At the PBE level, zinc silicon nitride (ZnSiN2) [R-3m] (-3% biaxial strain in the (0001) plane, other dimensions held) shows a static permittivity of 35.

According to PBEsol, cubic PbCrO3 (on the lattice of PbTiO3) has a density of states within about 0.2 eV of the Fermi level of 0.644 states/eV per atom, a spin polarisation near the Fermi level of 100 % and a largest spin moment on one atom of 1.885 μB. When unstrained PbCrO3 (Pm-3m) is measured, the ordered moment is 1.9 μB (for Cr, neutron diffraction).

At the LDA level, a 2D sheet of Sc2Ge2Se5 (+1% biaxial strain in its plane) shows a computed band gap of 0.8 eV.

According to PET-OMat-S (machine-learned potential), MgZnO2 [R-3m] (-0.75% biaxial strain in the (0001) plane) has a volume of 10 Å³/atom.

At the PBE level, Al7P4As3 [R3m] (R3m order with 43% unlike pairs) shows a lattice constant a of 3.960 Å, a lattice constant c of 67.92 Å, a density of 2.902 g/cm³ and a mean distance to the nearest neighbour of 2.404 Å.

At the LDA level, Pt3Fe [C2/m] shows a density of states within about 0.2 eV of the Fermi level of 1.138 states/eV per atom, a mean Fermi velocity of 3.274 10⁵ m/s, a spin polarisation near the Fermi level of -27.31 % and a largest spin moment on one atom of 3.123 μB. When Pt3Fe (Pm-3m) is measured, the ordered moment is 3.3 μB (for Fe, neutron diffraction).

At the PBE level, CdZn2Te3 [I-4m2] (+4.5% shear strain between [001] and [110]) shows a computed band gap of 0.7 eV.

At the PET-OMAD-S (machine-learned potential) level, Nb6AlSb [Pm-3] shows a volume of 18 Å³/atom.

According to PBE, Ag4CuAl5 [P-6m2] (remark: doubtful: it includes the strain energy of another functional's geometry) has an energy of formation of -0.1 eV/atom.

According to PBEsol, beryllium (Be) [P63/mmc] (-0.8% biaxial strain in the (0001) plane) has a lowest optical phonon at the zone centre (negative if imaginary) of 476.0 cm⁻¹.

At the PBE level, Pd3Au3Sn2 [R-3m] shows an energy of formation of -0.2 eV/atom.

At the PBE level, Bi2IrFeO6 [P4mm] shows an energy of formation of -0.9 eV/atom.

According to PBE, Ni3FeGaGe3 [Pmc21] has a largest spin moment on one atom of 1.200 μB.

According to MACE-MPA-0 (machine-learned potential), VTiSi [F-43m] has a bulk modulus of 112 GPa.

At the GLLB-SC level, a 2D sheet of WMoTe4 (+1.5% uniaxial strain along a shortest lattice vector) shows a hole mass (harmonic mean over directions) of 0.498 m_e.

According to PBE+U, PbSnTi2O6 [P4/mmm] has a computed band gap of 1.8 eV.